Simulation summary

## Cl4NbO4Re [Cm]
HSE06+D3 results
magnetic moment: 0.00 μB per atom

## CaCu2N2Sr [P-4m2]
r2SCAN results
formation energy: -0.59 eV per atom

## O5Tl4W [Aea2]
r2SCAN results
density: 7.37 g/cm³
energy above competing phases: 57 meV/atom
cohesive energy: 4.43 eV/atom

## ClHN [P2]
r2SCAN+rVV10 results
density: 1.77 g/cm³
energy above competing phases: 341 meV/atom
cohesive energy: 2.91 eV/atom

## H3NO6Sr2 [P-62m]
HSE06 results
computed least direct gap: 5.48 eV
density: 3.52 g/cm³
energy above competing phases: -10 meV/atom

## BaSe2 [P63/mmc]
HSE06+D3 results
computed least direct gap: 2.56 eV
density: 4.34 g/cm³
energy above competing phases: 246 meV/atom
measured: BaSe2 (ThC2 type, C2/c): density 4.94 g/cm³ (X-ray diffraction)

## WOF3 [C2]
r2SCAN+U+rVV10 results
formation energy: -2.51 eV per atom

## MnRhSi [Pnma]
r2SCAN results
largest atomic moment: 3.76 μB
magnetisation: 1.07 T
size of the spin polarisation at Fermi level: 7 %

## FeKP [P4/nmm]
r2SCAN results
largest atomic moment: 2.63 μB
lead of parallel spins over the best other order: -241 meV per magnetic atom

## MoSi2O5(AsO4) [P21/c]
r2SCAN+U results
largest atomic moment: 0.42 μB
magnetisation: 0.00 T
lead of parallel spins over the best other order: -1 meV per magnetic atom

## BaHfN2 [P4/nmm]
r2SCAN results
computed least direct gap: 1.69 eV
measured: smallest direct gap 2.18 eV (298 K, diffuse reflectance)

## B6Hf8Rh5 [Pm-3m]
r2SCAN results
volume: 14.7 Å³ per atom

## HPd3Sr [P4mm], element: H
r2SCAN results
energy above rivals once emptied of H: 169 meV per atom

## CeAl2 [P6/mmm]
r2SCAN results
formation energy: -0.46 eV per atom
measured: CeAl2 (Fd-3m): formation enthalpy -150 kJ/mol (give or take 0.021, at 300 K, by direct isoperibol calorimetry)

## FOY [Imma]
r2SCAN results
formation energy: -3.98 eV per atom
measured: FOY (R-3m): formation enthalpy -1235 kJ/mol, or -4.266 eV/atom (powder, 298 K, oxide melt drop solution calorimetry)

## AuBr6CuRb2 [C2/m]
HSEsol results
computed least direct gap: 1.36 eV
computed band gap with spin-orbit coupling: 1.32 eV
density: 4.79 g/cm³
energy above competing phases: 0 meV/atom